DFT results

According to r2SCAN, Co3Si (Fm-3m) has a density of 7.99 g/cm3, an energy above the convex hull of competing phases of -1 meV/atom, a cohesive energy of 4.95 eV atom⁻¹ and a density of states at the Fermi energy of 0.70 per eV per atom.
When YAg2 (I4/mmm) is measured, the formation enthalpy is -0.2757 eV/atom (high-temperature direct synthesis calorimetry). At the r2SCAN level, YAg2 (I4/mmm) shows a formation energy of -0.32 eV atom⁻¹.
As measured, SbTeI (C2/m) has a formation enthalpy of -55.9 kJ/mol (at 298 K, by electromotive force measurements). At the vdW-DF3-opt2 level, SbTeI (C2/m) shows a formation energy of -0.22 eV atom⁻¹.
According to r2SCAN, Rb2PtTeSe (Imm2) has a formation energy of -1.00 eV atom⁻¹.
According to optB86b-vdW, Ge2Sb2Se5 (P-3m1) has a formation energy of -0.23 eV atom⁻¹.
According to r2SCAN+rVV10, ordered Ba2NI0.5Br0.5 (R-3m) has a pressure coefficient of the mean refractive index of 14.36 10⁻³ per GPa, a maximum stress-optic coefficient of 50.98 per TPa, a maximum acousto-optical figure of merit n⁶p²/(ρv³) for longitudinal sound waves of 18.4 10⁻¹⁵ s³/kg and a largest Brillouin scattering figure of merit n⁷p²/ρv of 685.8 10⁻⁹ m² s/kg.
According to r2SCAN+rVV10, CuAl2-type Zr2Rh has a formation energy of -0.57 eV atom⁻¹.
At the r2SCAN level, Bi2ThO4Te (P4/mmm) shows a shear modulus G of 37 GPa and an E of 99 GPa.
At the r2SCAN level, AcIn3 (Pm-3m) shows a density of 8.03 g/cm3, an energy above the convex hull of competing phases of 72 meV/atom, a cohesive energy of 3.17 eV atom⁻¹ and a density of states at the Fermi energy of 0.56 per eV per atom.
According to HSE06, K2ZnSnSe4 (I-4) has a theoretical bandgap of 2.31 eV.
According to linear response in PBEsol, ordered Sr0.75Ca0.25 (Pm-3m) has a λ of 0.14.
Measurements on Nb9O21(PO4) (I-4) find a volume of 13.31 Å³/atom (diffraction). At the r2SCAN level, Wadsley–Roth Nb9O21(PO4) (I-4) shows a mean atomic volume of 13.4 Å^3/atom.
Experiment gives TlSe (α, I4/mcm) a formation enthalpy of -61 kJ/mol (298.15 K, electrochemical cell). According to r2SCAN, TlSe (Fm-3m) has a formation energy of -0.33 eV atom⁻¹.
According to r2SCAN, K3BP2 (C2/c) has a total magnetic moment per atom of 0.00 Bohr magnetons per atom.
According to r2SCAN+rVV10, ordered Ge0.75Si0.25AsSe (Pnn2) has a static dielectric constant of 10.5.
At the r2SCAN level, TlInS2 (I-42d) shows a largest principal effective mass of holes of 1.00 m_e, an energy separation to the next band at the valence band maximum of 0.76 eV, a minimum energy separation to the next conduction band for states near the CBM of 0.28 eV and a minimum splitting between the top two valence bands near the VBM of 0.34 eV.
According to r2SCAN, from the optical spectrum, MgMo2Pt (F-43m) has an ωp,intra of 2.39 eV.
According to r2SCAN, Ba4Pd4P3 (R3) has a density of 5.96 g/cm3, an energy above the convex hull of competing phases of 81 meV/atom, a cohesive energy of 4.10 eV atom⁻¹ and a density of states at the Fermi energy of 0.59 per eV per atom.
According to r2SCAN, Ca2TiSiO6 (P21/c) has an optical dielectric constant of 4.61, a min. optical phonon freq. (Γ point) of 107 cm⁻¹, a highest Γ-point phonon frequency including LO–TO splitting of 867 cm⁻¹ and an average frequency of the IR-active modes of 245 cm⁻¹.
According to r2SCAN+rVV10, CrSeCl (Pmma) has a total magnetic moment per atom of 0.00 Bohr magnetons per atom.
According to a calculation of the electrons' pair interaction (RPA screening on LDA's bands, with Morel-Anderson retardation), A15 Mo3Si has a renormalized Coulomb parameter μ* at a phonon frequency of 25 meV of 0.08.
According to PBEsol, ZrGaAl2 (I4/mmm) has a mean atomic volume of 17.2 Å^3/atom.
At the r2SCAN+rVV10 level, ordered Ba0.5Sr0.5Bi3 (Fm-3m) shows a solar absorptivity of a planar surface of 24 % and a −ε1/ε2 at 800 nm of 0.97.
At the r2SCAN+rVV10 with independent particles and HSE06's gap, where absorption reaches 1 per μm level, SiC (P6_3/mmc) (remark: by direct transitions alone, 0.13 eV above the indirect gap) shows an optical absorption edge taken at α = 1 μm⁻¹ of 1.84 eV.